{"formula": "C22H12N2O2S", "sg": "P-1", "case": "at 4 GPa", "observed": "C22H12N2O2S (P-1) at ambient pressure: volume = 10.21 Å³/atom (173 K, diffraction)", "xc": "rVV10", "cell volume per atom [Å³/atom]": 8}
{"formula": "Hf3NbO8", "sg": "Cmmm", "case": "-1% uniaxial strain along [001]", "xc": "DFT-r2SCAN", "cell volume per atom [Å³/atom]": 11}
{"formula": "In4SnS4", "sg": "Pa-3", "xc": "DFT-HSE06", "cell volume per atom [Å³/atom]": 28}
{"formula": "Cu2CdSiS4", "sg": "Ama2", "observed": "Cu2CdSiS4 (Pmn21): volume = 19.24 Å³/atom (diffraction)", "xc": "DFT-PBEsol", "cell volume per atom [Å³/atom]": 19}